At the HSE06@PBE level, a 2D form of Mo2WS6 (Cm) (2-layer stack) shows a calculated smallest direct gap of 1.761 eV.
According to MACE-MPA-0 (machine-learned potential), Sn3TiO8 (P3m1) has a formation energy of -1.8 eV per atom.
According to DFT-r2SCAN, the (11-20) MoCrCN surface (P3m1) (thickness t = 5.6 Å) (remark: doubtful) has a density of states within about 0.2 eV of the Fermi level of 0.656 states/eV per atom.
According to DFT-r2SCAN, TaC (F-43m) has a volume of 14 Å³ per atom. Experimentally, TaC (Fm-3m) has a volume of 11.04 Å³/atom (diffraction).
According to DFT-PBE, a neutral vacant Pb site (VPb) in NbAlPb2O6 (P4/mmm) (30-atom host supercell, chemical potentials taken from the elemental phases) (remark: doubtful: it includes the strain energy of another functional's geometry) has a formation energy of 3.7 eV.
At the DFT-PBE level, the (11-20) CoRh surface (R-3m) (thickness t = 7.8 Å) shows a density of states within about 0.2 eV of the Fermi level of 1.486 states/eV per atom, a spin polarisation near the Fermi level of -20.05 % and a largest spin moment on one atom of 1.945 μB.
At the DFT-PBE level, the (10-10) MnCdTe2 surface (P-3m1) (thickness t = 7.3 Å) (remark: not the ground state) shows a work function of 4.8 eV.
According to r²SCAN+rVV10, a neutral vacant Ru site (VRu) in Al3CoRu2 (Cmmm) (24-atom host supercell, chemical potentials taken from the elemental phases) has a formation energy of 1.8 eV.
According to DFT-PBE, the neutral Li interstitial (Li_{i}) in molybdenite (MoS2) (P6_3/mmc) (S-rich limit, 24-atom supercell) (remark: doubtful: it includes the strain energy of another functional's geometry) has a formation energy of -0.4 eV.
At the DFT-PBE level, Ti3WO8 (Cmmm) shows a lattice constant a of 6.597 Å, a lattice constant b of 6.719 Å and a lattice constant c of 5.911 Å.
At the DFT-PBEsol level, a substitutional Hf impurity at the Ta site (HfTa) (site 1 of 2) in Ta2LuYO8 (C2) (1/4 substitution) shows a calculated widest gap near the Fermi level of 3.941 eV and a calculated gap between filled and empty levels of 0.000 eV.
According to PET-OMat-S (machine-learned potential), a 2D form of NbSe2 (P6_3/mmc) (1L) (remark: doubtful: it includes the strain energy of another functional's geometry) has a formation energy of -0.8 eV per atom.